Calculated properties

| Crystal | Space group | System | Method | Remark | Result | lab value |
|---|---|---|---|---|---|---|
| β-Ge3N4 | P63/m | - | MS2 | doubtful | hole mass (harmonic mean over directions) 4.787 m_e | - |
| SrMgO2 | #62 | - | DFT (PBEsol) | - | hole mass (harmonic mean over directions) 0.989 m_e | - |
| In4GaAlP6 | Cm | - | r²SCAN+D3(BJ) | - | hole mass (harmonic mean over directions) 0.221 m_e | - |
| Mg3Al2O6 | R3m | - | DFT (PBE) | - | hole mass (harmonic mean over directions) 2.812 m_e | - |
| Sr2ZnH6 | #139 | - | WC | - | hole mass (harmonic mean over directions) 0.250 m_e | - |
| ordered Ge2.5Si0.5N4 | #216 | - | DFT (PBE) | - | hole mass (harmonic mean over directions) 0.702 m_e; shear modulus (Hill average) 171.9 GPa; Young's modulus (Hill average) 412.0 GPa; elastic constant C11 378.3 GPa; elastic constant C12 152.7 GPa | - |
| aluminum fluoride | #221 | (001) plane strained biaxially by +1% | DFT (r2SCAN) | doubtful | hole mass (harmonic mean over directions) 2.290 m_e | - |
| ordered ZnTe0.75S0.25 | #215 | (001) plane strained biaxially by -1.6% | PBE+D3(BJ) | - | hole mass (harmonic mean over directions) 0.210 m_e; energy relative to the unstrained cell 2.837 meV/atom; mean in-plane stress, positive in tension -1.171 GPa | - |
| MnTe | Cmc21 | +1.5% uniaxial strain along [010] | vdW-DF2 | - | hole mass (harmonic mean over directions) 1.313 m_e; largest spin moment on one atom 4.213 μB | MnTe (hexagonal, P63/mmc): hole mass 0.35 m_e (single crystal, 2.5e+17 carriers per cm³, 100 K, p-type, from thermopower and resistivity); unstrained MnTe (NiAs type, P63/mmc): ordered moment 5 μB (for Mn) |
| ordered SnGe0.5Si1.5N4 | #6 | +2.4% strain applied along the [001] axis | DFT (PBE) | doubtful | hole mass (harmonic mean over directions) 3.038 m_e | - |
| NaBiSn2O6 | P4mm | - | DFT (PBEsol) | - | hole mass (harmonic mean over directions) 1.957 m_e | - |
| cadmium dolomite (Mg0.5Cd0.5CO3) | - | strained +1.8% in shear between [1-100] and [0001] | WC | doubtful | hole mass (harmonic mean over directions) 2.671 m_e | - |
| BiTeI | - | sheet | PW91 | - | hole mass (harmonic mean over directions) 0.824 m_e; mean in-plane Young's modulus of the sheet 25.08 N/m | - |
| octalithium plumbate | #148 | - | LAK | doubtful | hole mass (harmonic mean over directions) 1.650 m_e | - |
| Ag3BiO3 | #161 | - | DFT (PBEsol) | doubtful | hole mass (harmonic mean over directions) 0.991 m_e | - |
| ordered In0.5Ga0.5AlS3 | #146 | - | DFT (PBE) | - | hole mass (harmonic mean over directions) 0.649 m_e | - |
| Hf3Si3N8 | R3 | +3.38% shear strain between [0001] and [1-100] | DFT (PBEsol) | - | hole mass (harmonic mean over directions) 1.355 m_e; energy relative to the unstrained cell 2.926 meV/atom; shear stress 2.393 GPa | - |
| SnPbGe2Se4 | #6 | (001) plane strained biaxially by +2.25% | rVV10 | - | hole mass (harmonic mean over directions) 0.442 m_e; energy relative to the unstrained cell 6.172 meV/atom; mean in-plane stress, positive in tension 1.547 GPa | - |
| LaScF6 | #10 | - | DFT (PBE) | doubtful | hole mass (harmonic mean over directions) 5.491 m_e | - |
| InGaO3 | R32 | -1% biaxial strain in the (11-20) plane | optB88-vdW | doubtful | hole mass (harmonic mean over directions) 1.304 m_e | - |
| PbZnSe2 | #156 | external pressure of 2 GPa | DFT (PBE) | - | hole mass (harmonic mean over directions) 0.444 m_e | - |
| GeSi2O6 | C2 | +1.6% biaxial strain in the (100) plane | DFT (PBEsol) | doubtful | hole mass (harmonic mean over directions) 3.711 m_e | - |
| LaBiLu2O6 | #6 | - | PW91 | - | hole mass (harmonic mean over directions) 1.769 m_e | - |
| wurtzite ZnS | P63mc | - | mBJ | - | hole mass (harmonic mean over directions) 0.661 m_e | hole mass 0.49 m_e (in the basal plane, top) |